DFT results

Task: estimate the MACE-MPA-0 (machine-learned potential) result for Nb2 S8 Ti1 W1 in Cm, No. 8.
Answer: volume 22.3 Å³/atom

Task: estimate the LDA result for LiTaO3 in R-3c.
Answer: volume 10.3 Å³/atom
When LiTaO3 (R3c) is measured, the volume is 10.56 Å³/atom (diffraction).

Q: What does PBE give for Ga2NSb in P-4m2?
A: The volume is 19.6 Å³/atom.

Task: estimate the PBE+D3(BJ) result for F6 Hg1 Sn1 in P4/mmm, No. 123.
Answer: volume 20.9 Å³/atom

Task: estimate the PBEsol result for Co2 Ge1 Ni2 Pb1 in P3m1, No. 156.
Answer: volume 13.0 Å³/atom

Q: What does PBEsol give for La1 N1 O2 Ti1 in Pmma, No. 51?
A: The volume is 12.1 Å³/atom.

Task: estimate the PBEsol result for C6 Ta5 Zr1 in P-3m1, No. 164.
Answer: volume 11.2 Å³/atom

Q: What does SevenNet-0 (machine-learned potential) give for Nb1 O5 Ta1 in Cmcm, No. 63?
A: The volume is 19.5 Å³/atom.

Q: What does PET-MAD-S 1.6 (machine-learned potential) give for Ba2BiTaO6 in Pmm2 (remark: doubtful: it relaxed to a cell whose proportions differ from the given one's by over 8%)?
A: The volume is 17.6 Å³/atom.

Q: What does MACE-MPA-0 (machine-learned potential) give for Ge3 Ni3 Pd1 Si1 in Pm, No. 6?
A: The volume is 13.9 Å³/atom.

Task: estimate the r²SCAN result for O3 Sb1 Sc1 in R3m, No. 160.
Answer: volume 14.9 Å³/atom

Task: estimate the PBEsol result for Al3 Ga1 N4 in Pm-3m, No. 221 (+2.25% (001) biaxial strain).
Answer: volume 8.8 Å³/atom

Task: estimate the PBEsol result for CsI in Fm-3m (-1.5% biaxial strain in the (001) plane).
Answer: volume 54.3 Å³/atom
Experiment gives unstrained CsI (Pm-3m) a volume of 47.62 Å³/atom (diffraction).

Task: estimate the PBEsol result for C1 In2 O1 in P-6m2, No. 187.
Answer: volume 15.3 Å³/atom

Task: estimate the r²SCAN result for Al2 Ga3 In1 P6 in P3m1, No. 156.
Answer: volume 21.2 Å³/atom

Q: What does MACE-MPA-0 (machine-learned potential) give for Cd5 Pb1 S2 Se4 in Cm, No. 8?
A: The volume is 30.4 Å³/atom.